Benchmark for MgO (Fm-3m)

### Band gap
| source | value | notes |
|---|---|---|
| dielectric-dependent hybrid r²SCAN | 8.80 eV | calculated |
| r²SCAN+rVV10 | 5.78 eV | calculated |
| HSE06 hybrid DFT | 6.69 eV | calculated |
| expt. | 7.8 eV | direct |
| expt. | 7.7 eV | rock salt |
| expt. | 8.0 eV | NaCl type |
| expt. | 7.6 eV | - |

### Volume
| source | value | notes |
|---|---|---|
| a learned potential, on a structure that the potential relaxed and DFT didn't, by a learned potential, on a structure that it relaxed and DFT didn't | 9.16 Å³/atom | calculated |
| expt. | 9.34 Å³/atom | 296 K, diffraction |
| expt. | 9.34 Å³/atom | diffraction |
| expt. | 9.35 Å³/atom | 300 K, diffraction |
| expt. | 9.34 Å³/atom | diffraction |

### Lattice thermal conductivity at 300 K
| source | value | notes |
|---|---|---|
| Boltzmann equation in PET-MAD, on a structure that the potential relaxed and DFT didn't, by the Boltzmann equation in a learned potential | 53.96 W/(m K) | calculated |
| Boltzmann equation in PET-OMat, on a structure that the potential relaxed and DFT didn't, by the Boltzmann equation in a learned potential | 44.6 W/(m K) | calculated |
| expt. | 37.7 W/(m K) | thermal conductivity, cubic, 311 K |

### Formation energy
| source | value | notes |
|---|---|---|
| a learned potential, on a structure that the potential relaxed and DFT didn't, by a learned potential, on a structure that it relaxed and DFT didn't | -3.124 eV/atom | calculated |
| expt. | -601.7 kJ/mol, or -3.1181 eV/atom | formation enthalpy, periclase, 298 K, coarse crystals |
| expt. | -601.2 kJ/mol, or -3.1157 eV/atom | formation enthalpy, periclase, 298 K |